CuAu-ordered Ga₀.₅Al₀.₅N in P-4m2, no. 115 was studied in MACE-MPA-0 (machine-learned potential), where its atomic volume equals 11.2 Å3/atom. Within MACE-MPA-0 (machine-learned potential), orthorhombic ordered Ta₀.₇₅Nb₀.₂₅Ru in Pmmm, no. 47 (at 3 GPa) is found to have an atomic volume of 16.0 Å3/atom. Within PET-OMat-S+D3(BJ) (machine-learned potential), In2Al3B3N8 in Pm is found to have an atomic volume of 9.7 Å3/atom. Within PET-OMat-S (machine-learned potential), trigonal In₂NP in P3m1, no. 156 is found to have an atomic volume of 21.0 Å3/atom. Within PET-MAD-S 1.6 (machine-learned potential), MgZnAsCl in P3m1 (at 4.5 GPa) is found to have an atomic volume of 21.7 Å3/atom. Within PET-MAD-S 1.6 (machine-learned potential), tetragonal ordered In₀.₅Ga₀.₂₅Al₀.₂₅P in I-4, no. 82 (+1% biaxial strain in the (100) plane) is found to have an atomic volume of 23.1 Å3/atom. When RhTe2 (Pa-3) is measured, the volume is 22.27 Å³/atom (diffraction). Within MACE-MPA-0 (machine-learned potential), 1T-RhTe₂ in P-3m1, no. 164 is found to have an atomic volume of 25.3 Å3/atom. NaAgB2Se4 in I422 was studied in PET-OMat-S (machine-learned potential), where its atomic volume equals 19.3 Å3/atom. Within MACE-MPA-0 (machine-learned potential), orthorhombic ordered GeZr₀.₅Ti₀.₅O₃ in Amm2, no. 38 is found to have an atomic volume of 13.8 Å3/atom. monoclinic Li₂IrO₃ in C2/m, no. 12 was studied in SevenNet-0 (machine-learned potential), where its atomic volume equals 13.2 Å3/atom. Within PET-OMat-S+D3(BJ) (machine-learned potential), Na2CoGaO4 in C2/m (+0.8% uniaxial strain along [010]) is found to have an atomic volume of 9.9 Å3/atom. Experiment gives unstrained SrTiO3 (Pm-3m) a volume of 11.85 Å³/atom (diffraction). tausonite (SrTiO₃) (+2.4% uniaxial strain along [111]) was studied in SevenNet-0 (machine-learned potential), where its atomic volume equals 12.4 Å3/atom. orthorhombic YSc₂InN₄ in Pmmm, no. 47 (+3% biaxial strain in the (100) plane) was studied in MACE-MPA-0 (machine-learned potential), where its atomic volume equals 13.3 Å3/atom. As measured, unstrained V2O3 (R-3c) has a volume of 9.86 Å³/atom (diffraction). Within DFT (PBEsol), rhombohedral V₂O₃ (-0.75% biaxial strain in the (0001) plane) is found to have an atomic volume of 9.3 Å3/atom. Within TPSS, rhombohedral ordered Cd₀.₅Mg₀.₅S₀.₅Te₀.₅ in R3m, no. 160 is found to have an atomic volume of 29.3 Å3/atom. Within DFT (PBEsol), rhombohedral Sn₃HgSe₄ in R-3m, no. 166 is found to have an atomic volume of 25.4 Å3/atom. Within DFT (r2SCAN), CrH2 in Fm-3m (remark: not the ground state; doubtful) is found to have an atomic volume of 6.9 Å3/atom. orthorhombic TaSi₂CGe₂ in Imm2, no. 44 was studied in DFT (PBE), where its atomic volume equals 18.1 Å3/atom. Within DFT (PBE), tetragonal CaCdF₄ in P4/mmm, no. 123 (-1.6% biaxial strain in the (100) plane) is found to have an atomic volume of 13.6 Å3/atom. monoclinic Na₃Y₃Se₅S in Cm, no. 8 (at 2 GPa) was studied in CHGNet 0.3.0 (machine-learned potential), where its atomic volume equals 24.2 Å3/atom. Within DFT (PBEsol), monoclinic VCrB₇C in Pm, no. 6 is found to have an atomic volume of 7.3 Å3/atom. Within PET-OMat-S (machine-learned potential), trigonal ordered CdS₀.₅Se₀.₅ in P3m1, no. 156 is found to have an atomic volume of 28.0 Å3/atom. monoclinic Tl₂BiSbTe₄ in C2/m, no. 12 was studied in PET-MAD-S 1.6 (machine-learned potential), where its atomic volume equals 35.0 Å3/atom. Within DFT (r2SCAN), monoclinic NbTi₅C₂N₂ in C2, no. 5 (-2% biaxial strain in the (001) plane) is found to have an atomic volume of 11.4 Å3/atom.